compound  space group  system  observed  theory  remark  ionization energy [eV]
CdAs2(001) surface  P41212  10.3 Å film  -  GGA-PBEsol  -  4.61
KH2N  P21212  (100) surface, 9.2 Å film  -  TASK  -  3.24
Bi2SSe2  Pnma  (010) surface, 6.1 Å film  -  r²SCAN  -  5.24
ScCuSe2(11-20) surface  P3m1  15.5 Å film  -  r²SCAN  -  4.94
SnS  I4/m  (100) surface, 5.5 Å film  SnS (orthorhombic (GeS-type, Pnma)): ionisation energy 4.87 eV ((100) face, XPS secondary cut-off)  WC  -  4.84
SnZrBr6  C2/m  sheet, 2 layers  -  DFT-LDA  -  6.52
SrAg2Te2(10-11) surface  P-3m1  7.1 Å film  -  GGA-PBEsol  -  4.46
Ag2Cu2TeO6(010) surface  C2/m  8.8 Å film  -  r²SCAN  not the ground state  5.26